Simulation summary

With PET-OMAD-S+D3(BJ) (machine-learned potential), we obtain for ordered Sc0.75In0.25N (R-3m) (under biaxial strain of -2% in the (0001) plane) an energy difference ΔE with respect to the unstrained lattice of 12.85 meV atom⁻¹ and a mean in-plane stress (negative in compression) of -9.535 GPa. With PBEsol, we obtain for Ti4C3 (R3m) a mean atomic volume of 11.3 A^3/atom. With PBE, we obtain for Ta3MoSe8 (Immm) (under 20 GPa) a near-Fermi-level density of states (DOS, window half-width ≈ 0.4 eV) of 0.546 states/eV per atom. Calculations on Rb3Fe2O4 (Fdd2) with PBE+U yield an E_form of -1.54 eV/atom. With PBE, we obtain for AuInSn3 (Cc) an E_form of -0.09 eV/atom. With PET-MAD-S 1.6 (machine-learned potential), we obtain for Ni4AlAs3 (P-6m2) a mean atomic volume of 13.9 A^3/atom. With r2SCAN, we obtain for NbTaSeTe3 (P3m1) (remark: doubtful: it includes the strain energy of another functional's geometry) an E_form of -0.56 eV/atom. With Stillinger-Weber (force field), we obtain for Cd2Hg3S3Se2 (R3m) a min. optical phonon freq. at Γ (imag. as negative) of 32.62 1/cm. Calculations on Mg2ScV (Pmmm) (without spin polarization) with PBE yield a near-Fermi-level density of states (DOS, window half-width ≈ 0.4 eV) of 1.432 states/eV per atom and a relative energy vs. FM start of 389.2 meV per V atom. With PBEsol, we obtain for FeAsO4 (Cmcm) a mean atomic volume of 11.6 A^3/atom. Experiment gives FeAsO4 (P21/c) a volume of 12.36 Å³/atom (diffraction). With MACE-MPA-0 (machine-learned potential), we obtain for ordered TiSi0.625Ge0.375 (C2/m) (under biaxial strain of -1% in the (100) plane) (remark: doubtful) an energy difference ΔE with respect to the unstrained lattice of 0.802 meV atom⁻¹ and a mean in-plane stress (negative in compression) of -0.906 GPa. Calculations on Ti3WSi8 (Amm2) with r2SCAN+D3(BJ)-ATM yield a near-Fermi-level density of states (DOS, window half-width ≈ 0.4 eV) of 0.377 states/eV per atom. With PBE, we obtain for ilmenite-type NaNbO3 (R-3) a mean atomic volume of 13.3 A^3/atom. When it is measured, the volume is 12.83 Å³/atom (diffraction). With PBE+D3(BJ), we obtain for HfZrSnS6 (P3m1) (under biaxial strain of +1% in the (0001) plane) a lattice parameter along the a axis of 3.669 Å, a lattice constant c of 17.16 Å, a calculated density of 4.819 g/cm^3, a mean nearest-neighbour distance of 2.566 Å, a min. Zr–1NN distance of 2.562 Å and a distance from zirconium to the furthest atom in its first coordination sphere of 2.563 Å. With PBE+U, we obtain for Li7Fe4VO12 (C2) a lattice parameter along the a axis of 5.228 Å, a unit-cell parameter b of 8.694 Å, a lattice constant c of 9.606 Å and a β (conventional cell) of 98.10 deg. Calculations on Nb3Ru2Al7 (Fmmm) with r2SCAN yield a lattice parameter along the a axis of 5.470 Å, a unit-cell parameter b of 8.194 Å, a lattice constant c of 16.53 Å, a calculated density of 6.003 g/cm^3, a mean nearest-neighbour distance of 2.728 Å and a min. Al–1NN distance of 2.735 Å. With r2SCAN, we obtain for PbAl4 (R-3m) a calculated bandgap energy of 0.00 eV. With PBE, we obtain for Pb7S4Se3 (R-3m) (+1.5% uniaxial deformation along [0001]) a me* of 0.15 m0. Calculations on In2B5AlN8 (P3m1) (under biaxial strain of -2% in the (0001) plane) with PBE yield a lattice strain Δd/d0 of the (0001) planes of 0.762 %. Calculations on ordered Ge0.5Si0.5N (P3m1) with PBE+D3(BJ) (remark: without LO-TO splitting) yield a top zone-centre optical mode of 893 1/cm. Calculations on ScInAl2O6 (P-3m1) with PBE yield a c13 of 133.9 GPa, a c33 of 295.8 GPa, a c44 of 120.4 GPa, a Poisson's ratio (Voigt–Reuss–Hill average) of 0.285, a longitudinal wave velocity of the polycrystalline aggregate of 8.165 km s⁻¹ and a transverse sound velocity vt of the polycrystalline aggregate of 4.476 km s⁻¹. With HSE06, we obtain for ScIn2GaO6 (R3) a calculated bandgap energy of 4.08 eV. Calculations on ZnSiN2 (R3m) with MACE-MPA-0 (machine-learned potential) yield an arithmetic mean of the Voigt and Reuss shear moduli of 86.74 GPa, an E_Hill of 221.0 GPa, a c11 of 294.4 GPa, a c12 of 105.5 GPa, a c13 of 75.33 GPa and a c33 of 367.8 GPa. With PBEsol, we obtain for YCuOS (Pmm2) (under biaxial strain of +2.4% in the (001) plane) a mean atomic volume of 16.9 A^3/atom.